First-principles data

Crystal	Space group	Case	experiment	Theory	Remark	Result
Ca4TeS3	C2/m	-	-	r2SCAN+rVV10	-	magnetization M 0.00 μB per atom
Zr4BN	P4122	(100) surface	-	r2SCAN	-	workfunction 3.41 eV
Ru11TcO47Br	P1	-	-	optB86b-vdW	-	theoretical density 3.46 g/cm^3; energy relative to the most stable decomposition products 31 meV atom⁻¹
Rb2NaLi4SbTe2	I4/mmm	-	-	HSE06+D3	-	calculated electronic band gap 2.60 eV
V₁₃S₂₄	C2/m	-	-	r2SCAN	-	bulk modulus 20 GPa
CdZnSe₂	P4̄m2	-	CdZnSe2 (alloy, F-43m): band gap 2.1 eV (experimental value quoted from Adachi's 2009 compilation)	HSE06	-	calculated electronic band gap 1.84 eV
SrCuZnGaS₄	Cc	-	-	HSE06	-	calculated electronic band gap 3.16 eV
Co₂Ni₅Al	P4/mmm	-	-	r2SCAN	-	magnetization M 0.80 μB per atom
Sc₂ON	I4₁/amd	(001) face	-	PBEsol	-	workfunction 1.72 eV
Li2AgSb	Cmcm	-	-	r2SCAN+rVV10	-	theoretical density 4.95 g/cm^3; energy relative to the most stable decomposition products 49 meV atom⁻¹; atomization energy per atom 2.74 eV/atom
B3 aluminium phosphide	-	-	formation enthalpy -0.863 eV/atom (298 K)	HSE06	-	E_form -0.74 eV/atom
Zr₈O₁₅	Pmm2	-	-	r2SCAN	-	bulk modulus 186 GPa
Hf₃ZnC₂	P6₃/mmc	-	-	r2SCAN	the magnetic order is undecided	maximum local magnetic moment 0.05 μ_B; Js 0.06 T; absolute spin polarisation at the Fermi level 27 %
Na2YIO6	P21/c	-	-	r2SCAN	-	magnetization M 0.00 μB per atom
K5AgPb3I12	Pm	-	-	HSEsol	-	calculated minimum direct energy gap 3.36 eV; theoretical density 4.21 g/cm^3; energy relative to the most stable decomposition products 23 meV atom⁻¹
Bi3Mn2SbSeS7	P21/m	-	-	HSE06	-	calculated minimum direct energy gap 1.73 eV